First-principles data

When Ta$_{3}$TiC$_{4}$ (Pm-3m, No. 221) is calculated with SCAN (remark: doubtful: it includes the strain energy of another functional's geometry), the energy of mixing from TaC and TiC in the Fm-3m structure is -60.30 meV/atom.
When wurtzite zinc oxide (+3.6% biaxial strain parallel to (0001)) is calculated with DFT-PBEsol, the transverse speed of sound in a polycrystal is 2.696 km/s and the elastic Debye temperature is 392.7 K. When unstrained ZnO (wurtzite, P63mc) is measured, the transverse speed of sound is 2945 m/s, or 2.945 km/s and the Debye temperature is 416 K (calorimetric, low-temperature limit).
When hcp Re (P63/mmc) (+3% biaxial strain in the (10-10) plane) is calculated with DFT-PBEsol (remark: without LO-TO splitting), the highest zone-center phonon frequency is 115 cm⁻¹.
We ran DFT (LDA) on BaGe (Cmcm) and found that its volume is 30.8 Å³ per atom. As measured, it has a volume of 32.45 Å³/atom (diffraction).
We ran DFT-r2SCAN on B2 MgY (Pm-3m, No. 221) (uniaxial [110] strain of +2.4%, laterally clamped) (remark: without LO-TO splitting) and found that its highest zone-center phonon frequency is 231 cm⁻¹.
When PbSiGe$_{2}$ (P-4m2, No. 115) is calculated with DFT (LDA), the lowest optical phonon at the zone centre (negative if imaginary) is 50.74 cm⁻¹.
We ran PET-OMAD-S (machine-learned potential) on Mg$_{2}$AgAuSb$_{2}$ (P-4m2, No. 115) and found that its bulk modulus is 66 GPa.
When aluminum sulfide (Cc, No. 9) is calculated with HSE06@PBE, the computed smallest direct gap is 4.051 eV. In experiments on Al2S3 (α, P61), the band gap is 4.1 eV (300 K).